DFT results

Crystal	Symmetry	Case	observed	Theory	Volume [Å³/atom]
SnO₅S	P2₁2₁2₁	-	-	HSE06	13.8
Ag	Amm2	-	Ag (Fm-3m): volume 17.06 Å³/atom (diffraction)	r2SCAN+rVV10	18.8
silver metagermanate	Cmc2₁	-	-	r2SCAN+rVV10	14.0
C14 Mg₂Ho	-	-	-	r2SCAN	25.5
zinc-blende BP	F-43m	-	volume 11.77 Å³/atom (diffraction)	r2SCAN	11.7
Ag2CuPSe4	P1	no spin	-	HSE06+D3	21.6
BaTa3Se6	P-62m	-	-	r2SCAN+rVV10	25.7
SrCa2ONF	Pnma	-	-	HSE06	15.9
CaCdMn₁₁Al₇Si₁₁O₄₈As	P1	-	-	r2SCAN+U	10.1
TaAs	P-6m2	-	-	r2SCAN	17.4
Zr2SbO3	P4/nmm	-	-	r2SCAN	13.9
Au₁₄Zr₃₂C₁₆PS	P2₁/m	-	-	r2SCAN	16.8